DFT results

We ran GGA-PBEsol on RbCaHfNbO6 (F-43m) (on the lattice of KCaHfNbO6) and found that its mean electron effective mass is 0.49 m_e. We ran GGA-PBEsol on Cu2ScAlO4 (P-3m1) (on the lattice of Cu2GaAlO4) and found that its mean distance to the nearest neighbour is 1.851 Å and its mean distance from the Sc site to its 6 nearest neighbours is 2.024 Å. We ran HSE06 on SnGeBiSb3Te8 (Pm) and found that its calculated band gap is 0.0 eV. When CoCuAl2 (P4/mmm) (+0.75% uniaxial strain along [100]) is calculated with AM05, the net magnetic moment is 0.1 μB/atom. Measurements on BiCuSCl2 (Cmcm) find a volume of 21.81 Å³/atom (diffraction). When BiCuSCl₂ (Cmcm, No. 63) is calculated with r²SCAN+D3(BJ), the volume is 21 Å³/atom. When CsLiCoF4 (P4/mmm) is calculated with rVV10 (remark: not the ground state), the density of states within about 0.2 eV of the Fermi level is 0.646 states/eV per atom, the spin polarisation near the Fermi level is -100 % and the largest spin moment on one atom is 2.506 μB. When HfSnS2Se2 (Cm) is calculated with GGA-PBEsol, the shortest distance from S to its first shell of neighbours is 2.487 Å and the longest distance from S to its first shell of neighbours is 2.700 Å. When CuAu-I ordered GaInAs₂ (P4̄m2, No. 115) is calculated with LDA, the volume is 25 Å³/atom. We ran r²SCAN on SnHfO₄ (P2₁/c, No. 14) and found that its energy relative to the R-3m structure is -145.1 meV/atom. We ran PBE+D3(BJ)-ATM on Ag₃Li (P6₃/mmc, No. 194) (+2% biaxial strain in the (0001) plane) and found that its calculated band gap is 0.0 eV. We ran GGA-PBEsol on ε-Ti₂N (P4₂/mnm, No. 136) (-1.5% uniaxial strain along [100]) and found that its density of states within about 0.2 eV of the Fermi level is 0.490 states/eV per atom. When InC (P6₃/mmc, No. 194) is calculated with MACE-MPA-0 (machine-learned potential), the formation energy is 1.4 eV/atom. When CsMgBr3 (P63/mmc) is calculated with r²SCAN, the hole mass (harmonic mean over directions) is 1.442 m_e. When NiFeCr4S8 (F-43m) is calculated with MACE-MPA-0 (machine-learned potential) (remark: not the ground state), the volume is 17 Å³/atom. When Co₆MoW (P6̄m2, No. 187) is calculated with GGA-PBE, the density of states within about 0.2 eV of the Fermi level is 0.720 states/eV per atom, the spin polarisation near the Fermi level is -7.53 % and the largest spin moment on one atom is 0.367 μB. When InTlTe₅ (C2, No. 5) is calculated with PBE+D3(BJ), the formation energy is -0.2 eV/atom. When WCuBa₂O₆ (I4/mmm, No. 139) is calculated with GGA-PBEsol, the spin polarisation near the Fermi level is -64.06 %. Experimentally, unstrained CoCl2 (R-3m) has an optical gap of 3.35 eV (single crystal, charge-transfer absorption edge). When CdCl2-type CoCl2 (R-3m) (-0.8% uniaxial strain along [11-20]) is calculated with B3LYP, the calculated band gap is 3.9 eV. We ran PET-OMAD-S+D3(BJ) (machine-learned potential) on Sr2Br3I (P-6m2) (+2.25% biaxial strain in the (10-10) plane, other dimensions held) and found that its energy relative to the unstrained cell is 7.224 meV/atom and its mean in-plane stress, positive in tension is 1.114 GPa. We ran GGA-PBEsol on Cd₃SSe₂ (R3, No. 146) (+3% biaxial strain in the (0001) plane, other dimensions held) and found that its mean electron effective mass is 0.06 m_e. We ran GFN1-xTB (tight binding) on TiVCN (P4/mmm, No. 123) (+2% uniaxial strain along [001]) and found that its volume is 9 Å³/atom. When ReVS₄ (P6̄m2, No. 187) is calculated with LDA, the density of states within about 0.2 eV of the Fermi level is 0.935 states/eV per atom. We ran PET-OMat-S (machine-learned potential) on TiHfSi₄ (Amm2, No. 38) (+0.75% uniaxial strain along [100]) and found that its energy relative to the unstrained cell is 0.563 meV/atom and its uniaxial stress, positive in tension is 1.556 GPa. When cubic GaSb is calculated with r²SCAN+SOC, the volume is 29 Å³/atom.